Computed values

Calculations on Mo1 Ni1 [P-6m2, No. 187] (in the NiFe lattice) with PBE yield a net magnetization of 0.00 Bohr magnetons per atom.
With PBE, we obtain for yavapaiite-type BaMoP₂O₈ a net magnetization of 0.17 Bohr magnetons per atom.
Calculations on tetrataenite (NiFe) ((001) plane strained biaxially by -0.75%) with PBEsol yield a net magnetization of 1.59 Bohr magnetons per atom. In experiments on unstrained NiFe (alloy, Fm-3m), the saturation moment per atom is 1.64 μB (magnetic induction).
With RPBE, we obtain for Co3 Cu3 Sn2 [Amm2, No. 38] a net magnetization of 0.33 Bohr magnetons per atom.
With PBEsol, we obtain for O6 Pb1 Ru1 Sr2 [P4/mmm, No. 123] (remark: doubtful) a net magnetization of 0.25 Bohr magnetons per atom.
Calculations on Fe1 Ge4 O16 Zn7 [P-1, No. 2] with r2SCAN yield a net magnetization of 0.14 Bohr magnetons per atom.
Calculations on F7 Li1 O1 V2 [Cm, No. 8] with r2SCAN yield a net magnetization of 0.18 Bohr magnetons per atom.
Calculations on Co3 Pd1 [R-3m, No. 166] with PBEsol yield a net magnetization of 1.36 Bohr magnetons per atom.
Calculations on a sheet of SnVS4 with PBE yield a net magnetization of 0.12 Bohr magnetons per atom.
With PBE, we obtain for O6 Pb2 Ru1 Ti1 [P4/mmm, No. 123] a net magnetization of 0.08 Bohr magnetons per atom.
With LDA, we obtain for La1 Se2 Te2 V1 [P-6m2, No. 187] a net magnetization of 0.34 Bohr magnetons per atom.
With RPBE+U, we obtain for MnSeO4 [Cmcm] (spins alternating (001) planes) a net magnetization of 0.00 Bohr magnetons per atom.
Calculations on pyrophanite (TiMnO₃) [R-3, No. 148] with LDA (remark: not the ground state) yield a net magnetization of 1.00 Bohr magnetons per atom.
With PBE+D3(BJ), we obtain for Se4 Sn1 V1 [P-3m1, No. 164] (under biaxial strain of -3.6% in the (0001) plane, other dimensions fixed) a net magnetization of 0.17 Bohr magnetons per atom.
With rVV10, we obtain for Cl6 Co1 Ti1 [R3, No. 146] a net magnetization of 0.38 Bohr magnetons per atom.
With PW91, we obtain for Fe1 Mn1 Rh2 [P4/mmm, No. 123] a net magnetization of 0.00 Bohr magnetons per atom.
Calculations on Co1 Cu1 Ni1 Rh1 [Pmm2, No. 25] (ordering with Pmm2 symmetry, 50% of pairs unlike) with PBE yield a net magnetization of 0.83 Bohr magnetons per atom.
With r2SCAN, we obtain for Cr2 O7 Sc2 [I4₁/amd, No. 141] a net magnetization of 0.00 Bohr magnetons per atom.
With PBE+U, we obtain for Ag1 Cr3 Cu1 O7 [Fmmm, No. 69] a net magnetization of 0.50 Bohr magnetons per atom.
With LDA, we obtain for Au4 Mn1 [I4/m, No. 87] (remark: doubtful: it relaxed to a cell whose proportions differ from the given one's by over 8%) a net magnetization of 0.80 Bohr magnetons per atom. Experiment gives it a saturation moment per atom of 0.83 μB (macroscopic magnetization).
Calculations on FeB [Pnma] (-1.5% biaxial strain in the (001) plane) with PBEsol yield a net magnetization of 0.54 Bohr magnetons per atom. When unstrained FeB (Pnma) is measured, the saturation moment per atom is 0.56 μB (extrapolated to 0 K).
With PBEsol, we obtain for Fe1 Ni2 [I4/mmm, No. 139] ((001) plane strained biaxially by +1.6%) a net magnetization of 1.26 Bohr magnetons per atom. In the lab, unstrained Fe1 Ni2 (alloy, Fm-3m) shows a saturation moment per atom of 1.444 μB (2 K, SQUID).
With r2SCAN, we obtain for Mn2 Nd1 Si2 [I4/mmm, No. 139] a net magnetization of 1.48 Bohr magnetons per atom. Experiment gives it a saturation moment per atom of 1.03 μB (ThCr2Si2 type, powder, 4.2 K, at 20 kOe, Faraday method).
Calculations on Co3 Cu3 Pt2 [P4mm, No. 99] ((001) plane strained biaxially by -1%) with r2SCAN yield a net magnetization of 0.81 Bohr magnetons per atom.
With revPBE, we obtain for Co3 Fe1 [Pm-3m, No. 221] (in the Pt₃Fe lattice) a net magnetization of 2.10 Bohr magnetons per atom.
Calculations on Ca3 Mn1 O6 Pt1 [R-3c, No. 167] with PBE+U yield a net magnetization of 0.00 Bohr magnetons per atom.
Calculations on Co10B4CTe [I422] (-1% biaxial strain in the (001) plane) with PBE yield a net magnetization of 0.21 Bohr magnetons per atom.
Calculations on Fe1 Ru1 [Pm-3m, No. 221] with WC yield a net magnetization of 1.49 Bohr magnetons per atom.
With r2SCAN, we obtain for B3 Ga3 Gd1 [R3m, No. 160] a net magnetization of 1.02 Bohr magnetons per atom.
With LDA, we obtain for Ge1 Mn1 S1 Se1 [Pmn2₁, No. 31] a net magnetization of 1.21 Bohr magnetons per atom.
With LDA, we obtain for C1 Fe1 O2 Sr1 [P4/mmm, No. 123] ((100) plane strained biaxially by +2.4%) a net magnetization of 0.35 Bohr magnetons per atom.
With PBEsol, we obtain for Co3 Mn1 Ni1 [R3m, No. 160] a net magnetization of 0.86 Bohr magnetons per atom.